DFT results

At the r²SCAN level, tetragonal ThP2 [I4mm] shows a formation enthalpy of -1.25 eV per atom.
According to r²SCAN, rhombohedral WZrC2 [R-3m] has a volumetric mass density of 10.81 g/cm^3, an energy above the convex hull of competing phases of 115 meV/atom, a cohesive energy Ec of 7.70 eV per atom and a total DOS at the Fermi energy of 0.27 per eV per atom.
According to r²SCAN+U, orthorhombic CrFeLi2O4 [Pmm2] has a cell volume per atom of 8.9 Å^3/atom.
According to PBEsol, hexagonal AuLaGe [P63mc] (compare: elements) has a PBEsol equilibrium volume of 22.96 Å^3/atom and a PBEsol formation enthalpy ΔHf at 0 K of -0.903 eV per atom. Experimentally, it has a volume of 23.45 Å³/atom (diffraction).
At the r²SCAN+D4 level, monoclinic Br2N2H6 [C2/m] shows a volumetric mass density of 2.54 g/cm^3.
According to r²SCAN+rVV10, tetragonal Ca2TeSe [P4/nmm] has a net spin moment of 0.00 μB/atom.
According to r²SCAN+D4, triclinic C4N2Cl8 [P-1] has a cell volume per atom of 21.3 Å^3/atom.
According to r²SCAN+D4, orthorhombic CNSeI [Pnma] has a cell volume per atom of 26.4 Å^3/atom.
According to PBE, rhombohedral UThP2 [R-3m] has a formation enthalpy of -1.28 eV per atom.
At the r²SCAN+U level, orthorhombic NbFe2LiO6 [Fdd2] shows a formation enthalpy of -2.14 eV per atom.
At the PBE level, orthorhombic caesium metagermanate [Cmc21] shows a volumetric mass density of 4.54 g/cm^3, an energy above the convex hull of competing phases of 38 meV/atom and a cohesive energy Ec of 4.09 eV per atom.
At the r²SCAN level, hexagonal Rh6MgAs4 [P-6m2] shows a formation enthalpy of -0.57 eV per atom.
At the r²SCAN level, rhombohedral ZrRb3BBr10 [R3m] shows a net spin moment of 0.00 μB/atom.
At the r²SCAN+U level, orthorhombic KMnPO4·H2O [Pmn21] shows a volumetric mass density of 2.99 g/cm^3.
According to r²SCAN+U, CoUO3 [Pnma] has a formation enthalpy of -2.68 eV per atom.
According to r²SCAN, monoclinic LuTl3I6 [C2] has a volumetric mass density of 5.43 g/cm^3, an energy above the convex hull of competing phases of 11 meV/atom and a cohesive energy Ec of 2.88 eV per atom.